Simulation summary

PBE0@PBE run on WMoTe4, sheet, +2% biaxial strain in its plane finished: calculated smallest direct gap = 2.156 eV
DFT-PBE run on orthorhombic SnSiO4 (#65), (001) in-plane biaxial strain of +2.4%, no out-of-plane cell relaxation finished: calculated smallest direct gap = 1.276 eV
HSE06@PBE run on cubic GaAl3N4 (#221), pressure: 8 GPa finished: calculated smallest direct gap = 3.510 eV; vs experiment: Al0.75Ga0.25N (alloy, wurtzite, P63mc): band gap 5.25 eV (film, 300 K, deep-UV photoluminescence)
PBE0@PBE run on rhombohedral NbAgN2 (#166) finished: calculated smallest direct gap = 3.005 eV
BLYP run on In3Ga3B2N8 (P3m1) (remark: doubtful: the gap is so narrow that the bands may be crossed or inverted) finished: calculated smallest direct gap = 0.105 eV
GW (G0W0@PBE) run on 2H-tungsten telluride finished: calculated smallest direct gap = 1.317 eV
GFN1-xTB (tight binding) run on GeSi5 (I-4m2), -1.5% biaxial strain in the (110) plane, other dimensions held finished: calculated smallest direct gap = 0.395 eV
GW (G0W0@PBE) run on cubic perovskite lanthanum aluminum oxide, biaxial ε_∥ = -1%, (001) plane finished: calculated smallest direct gap = 4.795 eV; vs experiment: unstrained LaAlO3 (R-3c): band gap 5.6 eV (single crystal, optical measurement)
DFT (r2SCAN) run on orthorhombic MoW3O12 (#25), +1.5% uniaxial deformation along [010] finished: calculated smallest direct gap = 0.673 eV
hybrid DFT (HSE06) run on orthorhombic GaInPAs (#25), biaxial ε_∥ = +0.75%, (001) plane finished: calculated smallest direct gap = 0.859 eV
r²SCAN0 run on Pb3Ti2SnO9 (Pm) finished: calculated smallest direct gap = 4.531 eV
hybrid DFT (HSE06) run on B6P (R-3m), +1% uniaxial strain along [0001] finished: calculated smallest direct gap = 3.508 eV